AlSbO3 (#148)
functional: vdW-DF3-opt2
theoretical band gap: 2.84 eV

Rb2PbS3 (#12)
functional: HSE06 with spin-orbit coupling
excess of the least direct gap over the band gap by HSE06 with spin-orbit coupling: 0.00 eV
narrowing of HSE06's band gap by spin-orbit coupling: -0.01 eV

(100) CaPd2Ga2 surface (#129)
functional: r2SCAN meta-GGA
work function: 3.79 eV

RbNaGe2O5 (#4)
functional: HSE06 hybrid DFT
formation energy: -1.79 eV per atom

SnNb2S4 (R-3m)
functional: r2SCAN+rVV10
bulk modulus: 60 GPa

Cr2GeO6 (#62)
functional: r2SCAN meta-GGA
magnetic moment: 0.44 μB per atom

(0001) Al2V4O9 surface (#165)
functional: r2SCAN meta-GGA
surface energy: 1.59 J/m²

lead(II) oxide (#26)
functional: r2SCAN+rVV10
volume: 18.9 Å³ per atom
measured: PbO (P4/nmm): volume 19.83 Å³/atom (295 K, diffraction)